Measurements on Pb2CrO5 (C2/m) find a volume of 15.86 Å³/atom (diffraction). Pb2CrO5 (C2/m) was studied in DFT-r2SCAN, where its volume per atom equals 16 Å³ per atom.

Within r2SCAN+rVV10, B4F9P (Pnma, #62) is found to have a depth of the in-gap state of the self-trapped hole of 2.33 eV and an EST (hole) of 0.99 eV.

CuGa4Ni (I4/mcm, #140) was studied in DFT-r2SCAN, where its modulus of rigidity (G) equals 30 GPa and its tensile modulus equals 81 GPa.

Within DFT-r2SCAN, CeZr11O24 (Cm) is found to have a magnetic moment of 0.0 μB/atom.